Simulation summary

When CuGaSSe [P3m1] is calculated with DFT (PBE), the electronic density of states near the Fermi level (within about 0.2 eV) is 0.260 states/eV per atom and the mean magnitude of the group velocity on the Fermi surface is 2.390 10⁵ m/s.

We ran revTPSS on NiAg2Al3 [P4/mmm] (+1.5% biaxial strain in the (001) plane) and found that its electronic density of states near the Fermi level (within about 0.2 eV) is 0.247 states/eV per atom.

We ran DFT (PBE) on titanium molybdenum nitride (TiMoN₂) [R3̄m] (under 3 GPa) and found that its electronic density of states near the Fermi level (within about 0.2 eV) is 0.551 states/eV per atom and its mean magnitude of the group velocity on the Fermi surface is 5.340 10⁵ m/s.

When intermetallic Co₃RhAl₄ [Im3̄m] is calculated with DFT (PBEsol), the electronic density of states near the Fermi level (within about 0.2 eV) is 0.409 states/eV per atom.

When TaMoS3Se [P3m1] (+2% uniaxial strain along [1-100], other dimensions held) is calculated with rev-vdW-DF2, the electronic density of states near the Fermi level (within about 0.2 eV) is 0.427 states/eV per atom, the strain energy per atom is 4.178 meV/atom and the uniaxial stress (tension positive) is 3.624 GPa.

When intermetallic Li₂PbIn [P4/mmm] is calculated with DFT (PBE) (remark: doubtful: the k-mesh, or the interpolation on it, may be too coarse), the electronic density of states near the Fermi level (within about 0.2 eV) is 0.318 states/eV per atom and the mean magnitude of the group velocity on the Fermi surface is 9.094 10⁵ m/s.

We ran WC on beryllium manganese nitride (BeMnN₂) [P6₃/mmc] and found that its electronic density of states near the Fermi level (within about 0.2 eV) is 0.362 states/eV per atom, its spin polarization around the Fermi energy is 97.78 % and its largest local magnetic moment (spin contribution) is 1.045 μB.

We ran vdW-DF-C09 on intermetallic MgPd₃ [Cmmm] ([001] axis strained uniaxially by -2.4%) (remark: doubtful: the average over energy may be far from the value at the Fermi level itself, and can even change the other way) and found that its electronic density of states near the Fermi level (within about 0.2 eV) is 0.697 states/eV per atom and its mean magnitude of the group velocity on the Fermi surface is 4.137 10⁵ m/s.

When dhcp Al ((0001) plane strained biaxially by +3%, remaining dimensions unchanged) is calculated with revPBE, the electronic density of states near the Fermi level (within about 0.2 eV) is 0.434 states/eV per atom, the mean magnitude of the group velocity on the Fermi surface is 12.79 10⁵ m/s, the strain energy per atom is 15.71 meV/atom and the average of the two in-plane principal stresses (tension taken as positive) is 4.518 GPa.

We ran DFT-LDA on niobium tungsten germanide (NbWGe₂) [Pmmm] (under 3 GPa) and found that its electronic density of states near the Fermi level (within about 0.2 eV) is 0.557 states/eV per atom and its mean magnitude of the group velocity on the Fermi surface is 6.423 10⁵ m/s.

We ran SCAN on η-AuSn4 [Ccce] (+1.5% biaxial strain in the (010) plane) and found that its electronic density of states near the Fermi level (within about 0.2 eV) is 0.429 states/eV per atom, its strain energy per atom is 3.266 meV/atom and its average of the two in-plane principal stresses (tension taken as positive) is 1.258 GPa.

When Heusler MnPd₂Sb ([001] axis strained uniaxially by -0.8%) is calculated with DFT (PBEsol), the electronic density of states near the Fermi level (within about 0.2 eV) is 0.430 states/eV per atom, the mean magnitude of the group velocity on the Fermi surface is 5.381 10⁵ m/s, the spin polarization around the Fermi energy is -15.23 %, the largest local magnetic moment (spin contribution) is 3.929 μB, the strain energy per atom is -0.109 meV/atom and the uniaxial stress (tension positive) is 0.177 GPa. In the lab, unstrained MnPd2Sb (Fm-3m) shows an ordered moment of 4.4 μB (for Mn, magnetic and neutron diffraction study).

When TaNbVN3 [Amm2] is calculated with WC, the electronic density of states near the Fermi level (within about 0.2 eV) is 0.141 states/eV per atom.

We ran rev-vdW-DF2 on ordered Cd₀.₂₅Hg₀.₇₅S₀.₇₅Te₀.₂₅ [Pmm2] and found that its electronic density of states near the Fermi level (within about 0.2 eV) is 0.420 states/eV per atom.

When intermetallic CoCuSn₂ [P3̄m1] ((112̄0) in-plane biaxial strain of -1%) is calculated with WC, the electronic density of states near the Fermi level (within about 0.2 eV) is 0.638 states/eV per atom and the mean magnitude of the group velocity on the Fermi surface is 5.450 10⁵ m/s.

We ran DFT (PBEsol) on Ga₃BIn [Pm3̄m] and found that its electronic density of states near the Fermi level (within about 0.2 eV) is 0.460 states/eV per atom.